Calculated properties

formula	space group	case	observed	functional	remark	result
Ga4SbAs2P	P-42m	-	-	PBE+D3	-	mean atomic volume 24.2 Å^3/atom
TiZrPb2O6	Pmm2, no. 25	under uniaxial strain of -4.5% in the [010] direction	-	PBE	-	calculated bandgap energy 2.32 eV
RuCo2NiSi8	R3m	-1.5% uniaxial strain along [11-20]	-	SevenNet-0 (machine-learned potential)	-	energy difference ΔE with respect to the unstrained lattice 0.281 meV/atom; uniaxial tensile stress (negative in compression) -0.408 GPa
CuAl	P4/mmm, no. 123	-2.25% [110] uniaxial strain, lateral dimensions fixed	-	EAM (force field)	doubtful: it relaxed to a cell whose proportions differ from the given one's by over 8%; without LO-TO splitting	top zone-centre optical mode 321 cm⁻¹
In4NPSb2	R3m, no. 160	under 1 GPa pressure	-	MACE-MPA-0 (machine-learned potential)	-	mean atomic volume 27.5 Å^3/atom
W2SSe3	P-3m1, no. 164	ordered, space group P-3m1, 20% unlike pairs	-	PBE+D3(BJ)	-	calculated E_g^dir 0.975 eV
VNb2TaO10	Amm2, no. 38	-	-	r²SCAN	without LO-TO splitting	top zone-centre optical mode 996 cm⁻¹
Ga4Cu4NiPd	P4mm, no. 99	-	-	PBE	doubtful: the k-mesh, or the interpolation on it, may be too coarse	N(E) within ~0.2 eV of E_F 0.390 states/eV per atom
Cd5Se4Te	Imm2	-	-	PET-OMAD-S (machine-learned potential)	-	lowest optical phonon frequency at Γ (imaginary shown as negative) 29.93 cm⁻¹
AlMn	P4/mmm	-	-	LDA	not the ground state	net spin moment 0.00 μB/atom
AlGaInSb3	P3m1, no. 156	-	-	PBE	doubtful	elastic stiffness coefficient c44 21.70 GPa; isotropic Poisson ratio (VRH) 0.290; Vickers hardness (empirical model) 3.159 GPa; longitudinal sound velocity v_l (polycrystalline) 3.778 km s⁻¹; aggregate shear-wave velocity V_S 2.055 km s⁻¹; Debye temperature Θ_D from the average sound velocity 214.5 K
Pb2Si3C5	Cm, no. 8	-	-	PBEsol	doubtful: it includes the strain energy of another functional's geometry	formation energy 0.55 eV per atom
Be2KBO3F2	R32, no. 155	under 10 GPa pressure	-	PBEsol	without LO-TO splitting	top zone-centre optical mode 1304 cm⁻¹
CrNaSe2	R-3m, no. 166	+1.5% [1-100] uniaxial strain, lateral dimensions fixed	unstrained CrNaSe2 (R-3m): saturation moment per atom = 0.75 μB (single crystal, in a saturating field, 2 K, SQUID magnetometry)	LDA	-	net spin moment 0.75 μB/atom
MgCdAsCl	P-6m2	-	-	PET-OMAD-S (machine-learned potential)	-	lowest optical phonon frequency at Γ (imaginary shown as negative) 50.76 cm⁻¹
Fe2Co3Mn3	R-3m	-	-	PW91	-	N(E) within ~0.2 eV of E_F 1.247 states/eV per atom; spin polarization near the Fermi level 30.76 %; highest spin magnetic moment among all atomic sites 2.547 μB
NiCo3SiGe	Pm, no. 6	-	-	LDA	-	net spin moment 0.13 μB/atom
SnSe	-	nanosheet	-	HSE06@PBE	-	calculated bandgap energy 1.37 eV
WVC2	P-6m2, no. 187	-	-	PBE	-	mean atomic volume 11.5 Å^3/atom
ReWSe4	P-6m2, no. 187	-	-	LDA	doubtful: it includes the strain energy of another functional's geometry	formation energy -0.35 eV per atom
GeYSbTe4	-	sheet	-	PBE	doubtful	IP 3.65 eV
VMnCoS4	Imma, no. 74	-	-	PBE	-	mean atomic volume 17.1 Å^3/atom
RuNi2Si6	I4/mmm	-	-	SevenNet-l3i5 (machine-learned potential)	-	lowest optical phonon frequency at Γ (imaginary shown as negative) 110.9 cm⁻¹
ZrPCl	P-4m2, no. 115	under 1 GPa pressure	-	GW (G₀W₀@PBE)	-	calculated E_g^dir 1.362 eV